First-principles data

trigonal Ba3SrNb2O9 (space group P-3m1) by DFT-r2SCAN => volume 15.7 Å³/atom; vs experimental value: Ba3SrNb2O9 (P63/mmc): volume = 16.33 Å³/atom (diffraction)
Ta2W4Mo (space group R-3m), (0001) surface by DFT-r2SCAN => surface energy 3.67 J/m2
triclinic Ag16Ga15AsTe8S24 (space group P1) by r2SCANh => calculated band gap 1.88 eV
monoclinic TeOF2 (space group P2_1) by r2SCAN+rVV10 => density 5.16 g/cm³, energy above competing phases -6 meV/atom, cohesive energy 3.65 eV/atom
SrBi2O6 (space group P-31m) by an optimally tuned hybrid (PBE-based, with a spin-orbit correction) => calculated excess of the least direct gap over the band gap, by the optimally tuned hybrid 0.14 eV
Mg2SCl2 (space group P-3m1) by r2SCAN+rVV10 => bulk modulus 33 GPa
monoclinic Ag5Ga2 (space group C2/c) by r2SCAN+rVV10 => net moment 0.00 μB/atom
(10-10) Ta4AlC3 MAX phase surface by DFT-r2SCAN => adsorption energy of F by r2SCAN -1.993 eV
tetragonal NdAu2Ge2 (space group I4/mmm) by DFT-r2SCAN (remark: 4f levels left out) => calculated band gap 0.00 eV
ScAsS (space group P4/nmm) by DFT-HSE06 => calculated band gap 0.00 eV
(01-15) rhombohedral silver antimony selenide surface (space group R-3m) by DFT-r2SCAN => surface energy 0.23 J/m2
(02-21) rhombohedral TlAu31S16 surface (space group R-3m) by DFT-r2SCAN => surface energy 0.47 J/m2
(001) tetragonal SrCu2GeS4 surface (space group I-42m) by r2SCAN+rVV10 => semilocal electron affinity 4.00 eV, semilocal ionisation energy 4.99 eV
Cu2HgSiS4 (space group Pmn21) by a calculation of effective masses (r2SCAN on HSE06+D3's structure, without spin-orbit coupling) => distance from the electrons' edge to the other spin's 0.00 eV, electrons' distance to the next band at their edge 0.59 eV, holes' least distance to the next band, among the states near their edge 0.04 eV, hole mass in the lightest direction 0.58 mₑ, hole mass in the heaviest direction 2.32 mₑ, distance from the holes' edge to the other spin's 0.00 eV
β-cadmium diphosphide (space group P4_32_12) by revTPSS => volume 23.4 Å³/atom; vs experimental value: volume = 23.04 Å³/atom (diffraction)
Ni7Ge4 (space group Imm2) by DFT-r2SCAN => shear modulus 60 GPa, Young's modulus 162 GPa
melilite-type Ba2MgGe2O7 by r2SCAN+rVV10 => energy of formation -2.65 eV/atom
(031) orthorhombic Sm3Cu6Sn5 surface (space group Immm) by DFT-r2SCAN => surface energy 0.97 J/m2
(100) tetragonal Mn4N3 surface (space group I4/mmm) by DFT-r2SCAN => surface energy 0.85 J/m2
Pt5SnP (space group P4/mmm), (001) surface by DFT-r2SCAN => adsorption energy of O by r2SCAN 0.409 eV, adsorption energy of OOH by r2SCAN 3.15 eV, adsorption energy of O less that of OOH by r2SCAN -2.74 eV
tetragonal praseodymium orthotantalate (space group I4_1/amd) by DFT-r2SCAN => bulk modulus 124 GPa
trigonal Lu8Y7SbO24 (space group P-3m1) by r2SCAN0 => energy of formation -3.64 eV/atom
(42-1) monoclinic Ni5B2 surface (space group C2/c), spin polarization neglected by DFT-PBEsol => surface energy 2.80 J/m2
tetragonal HoHfGe (space group P4/nmm) by DFT-r2SCAN => volume 22.4 Å³/atom